Computed values

2H-S$_{2}$Sn; PBE+D3(BJ); G$_{H}$: 23.29 GPa; aggregate Young's modulus Y (VRH): 57.42 GPa; stiffness matrix element C11: 125.9 GPa; stiffness matrix element C12: 32.61 GPa; stiffness matrix element C13: 13.65 GPa
Cl$_{2}$Mn$_{3}$Na$_{2}$P$_{2}$ (C2/c, #15); DFT-PBEsol; net magnetization: 0.92 μB/atom
Pb$_{3}$Pt$_{2}$S$_{4}$Se (Cm, #8); PW91; DOS within ~0.2 eV of E$_{F}$: 0.402 states/eV per atom
V3W4N7 (P3m1), -0.8% uniaxial strain along [0001]; DFT-r2SCAN; lattice parameter along the a axis: 2.819 Å; cell length c: 19.25 Å; mass density: 12.36 g/cc; average nearest-neighbor distance: 2.117 Å; minimum first-shell coordination distance d$_{min}$ of V: 2.071 Å; distance from vanadium to the furthest atom in its first coordination sphere: 2.112 Å
AlInN$_{3}$Y (I4mm, #107), lattice fixed to that of YInGaN$_{3}$; DFT-PBE; harmonic mean of the directional hole effective masses: 0.252 m_e
AuHf$_{2}$ (I4/mmm, #139); MACE-MPA-0 (machine-learned potential) (remark: without LO-TO splitting); ω$_{max}$(Γ): 157 cm⁻¹
Al$_{2}$SSe (R3m, #160); PBEsol+D3; average electron effective mass: 0.43 m_e
Sr2ZrRuO6 (I4/m), +2.4% biaxial strain in the (001) plane; MACE-MPA-0 (machine-learned potential); average volume per atom: 13.9 Å³/atom
CuH (P63mc), -1% biaxial strain in the (10-10) plane; DFT-PBE (remark: without LO-TO splitting); ω$_{max}$(Γ): 1155 cm⁻¹
CdHgZn2S4 (P3m1); DFT-PBE; E$_{form}$: -0.59 eV per atom
BiGaO$_{3}$ (C2/m, #12), +1.6% strain applied along the [001] axis; DFT-PBE; energy relative to the unstrained structure: 1.439 meV/atom; tension-positive uniaxial stress: 1.921 GPa
CSi$_{6}$Sn (P$\bar{4}$2m, #111); MACE-MPA-0 (machine-learned potential); bulk modulus B: 74 GPa
Ni$_{3}$Sn$_{4}$ (C2/m, #12), -1% strain applied along the [001] axis; DFT-PBEsol; lattice parameter along the a axis: 12.14 Å; lattice parameter b: 4.049 Å; cell length c: 5.136 Å; mass density: 8.868 g/cc; average nearest-neighbor distance: 2.564 Å; minimum first-shell coordination distance d$_{min}$ of Ni: 2.514 Å; vs measured: Ni3Sn4 (C2/m): a = 12.214, b = 4.06, c = 5.219 Å (diffraction, on the paper's own axes); unstrained Ni3Sn4 (C2/m): density 8.65 g/cm³ (298 K)
CdSe$_{3}$Zn$_{2}$ (P3m1, #156), P3m1 atomic arrangement with 17% mixed pairs; HSE06@PBE; theoretical lowest direct band-gap energy E$_{dir}$: 1.605 eV
AlGaLi$_{2}$O$_{4}$ (C2/m, #12), +1% equibiaxial strain in (001); SevenNet-l3i5 (machine-learned potential); energy relative to the unstrained structure: 1.287 meV/atom; mean biaxial stress (tension positive): 2.305 GPa
AlCs$_{2}$GaS$_{4}$ (C2, #5), -1.2% equibiaxial strain in (001); DFT-r2SCAN; average electron effective mass: 0.40 m_e
AlCoNb$_{2}$S$_{2}$ (Pm, #6); PET-OMat-S (machine-learned potential); average volume per atom: 15.5 Å³/atom
L12 HfRh$_{3}$; DFT-PBE; E$_{form}$: -0.73 eV per atom
Si$_{7}$Sn$_{5}$ (P3m1, #156); MACE-MPA-0 (machine-learned potential) (remark: without LO-TO splitting); ω$_{max}$(Γ): 393 cm⁻¹
TiVSe2Te2, sheet, +1% biaxial strain in its plane; DFT-PBE; net magnetization: 0.22 μB/atom
GeSi2N4 (P21/m), +2.4% uniaxial strain along [001]; GFN1-xTB (tight binding); harmonic mean of the directional hole effective masses: 2.269 m_e; energy relative to the unstrained structure: 4.457 meV/atom; tension-positive uniaxial stress: 5.088 GPa
AgAl3 (C2/m); CHGNet 0.3.0 (machine-learned potential); average volume per atom: 17.0 Å³/atom
Ge$_{2}$Si$_{2}$TaTi$_{3}$ (Pmmm, #47); DFT-PBE; lattice parameter along the a axis: 3.654 Å; lattice parameter b: 4.578 Å; cell length c: 7.540 Å; mass density: 6.924 g/cc; average nearest-neighbor distance: 2.617 Å; minimum first-shell coordination distance d$_{min}$ of Ta: 2.657 Å
VWSe5 (Pmn21), at 2.5 GPa; DFT-PBEsol; net magnetization: 0.14 μB/atom
AgGaSSe (P3m1, #156); PBE+D3(BJ); DOS within ~0.2 eV of E$_{F}$: 0.397 states/eV per atom
Ga$_{8}$S$_{3}$Se$_{5}$ (P3m1, #156); DFT (LDA); average electron effective mass: 0.12 m_e
SSeZn$_{2}$ (R3m, #160); MACE-MPA-0 (machine-learned potential); E$_{form}$: -0.76 eV per atom
NaInH4 (R-3m); DFT-PBEsol; mass density: 3.515 g/cc; average nearest-neighbor distance: 2.040 Å; lattice parameter along the a axis: 3.819 Å; cell length c: 15.92 Å; avg. 1NN shell distance (H site): 2.344 Å
MgO$_{2}$Zn (Amm2, #38); PBE+D3(BJ); theoretical lowest direct band-gap energy E$_{dir}$: 3.054 eV; vs measured: MgO2Zn (alloy, P63mc): band gap 4.5 eV (film)
Al$_{4}$As$_{3}$P (Cm, #8), lattice fixed to that of Ga$_{4}$PAs$_{3}$; PBE+D3(BJ) (remark: doubtful); average electron effective mass: 0.32 m_e
AlGaAs2 (Pm); DFT-HSE06; theoretical lowest direct band-gap energy E$_{dir}$: 1.809 eV
Ga$_{3}$InO$_{6}$ (Cm, #8); DFT-PBE; average volume per atom: 11.9 Å³/atom